[r²SCAN] chalcopyrite-type CuPN2: incompressibility = 222 GPa
[r²SCAN+rVV10] Ba3GaN3 (No. 176): incompressibility = 51 GPa
[r²SCAN] IrSi2 (No. 164): incompressibility = 151 GPa
[r²SCAN] Pd5ZnSe (No. 123): incompressibility = 152 GPa
[r²SCAN] Li7MgGa3Al4O15 (No. 12): incompressibility = 151 GPa
[r²SCAN] MgSiN2 (Pmc21): incompressibility = 186 GPa; vs lab value: MgSiN2 (Pna21): bulk modulus 184 GPa (powder)
[r²SCAN] In7Ga8Al16IrO48 (P1): incompressibility = 163 GPa
[r²SCAN+rVV10] Hg3Sb4Te4F28 (No. 2): incompressibility = 18 GPa
[r²SCAN] Ni3Ta7O20 (Cmmm): incompressibility = 207 GPa
[r²SCAN+rVV10] Cs12Ag5BiCuV5Te24 (No. 1): incompressibility = 14 GPa
[r²SCAN] Sr3Ru4Sn13 (No. 223): incompressibility = 74 GPa
[r²SCAN] Bi2Al4O9 (No. 55): incompressibility = 122 GPa; vs lab value: bulk modulus 122 GPa (synchrotron powder XRD in diamond anvil cell)
[r²SCAN] TaMo7PdAu3 (No. 12): incompressibility = 220 GPa
[GGA-PBEsol] BaNiC2 (I-4m2): incompressibility = 64 GPa
[r²SCAN] TlSr2ScV2O10 (No. 2): incompressibility = 86 GPa
[r²SCAN] YbMn2AsN (No. 63): incompressibility = 80 GPa
[r²SCAN] Li4ScHf2N5 (No. 14): incompressibility = 152 GPa
[r²SCAN] Na6SbAsO6 (No. 42): incompressibility = 47 GPa
[r²SCAN+rVV10] SrTh3RuS3 (No. 221): incompressibility = 93 GPa
[r²SCAN] WPtAg (No. 129): incompressibility = 198 GPa
[r²SCAN+U] Mg2Ni2Ta2O9 (No. 60): incompressibility = 167 GPa
[GGA-PBEsol] TiW3 (No. 225): incompressibility = 266 GPa
[r²SCAN] ZrNbNi6 (No. 25): incompressibility = 208 GPa
[r²SCAN] Fe21Ge4BAs3 (No. 164): incompressibility = 144 GPa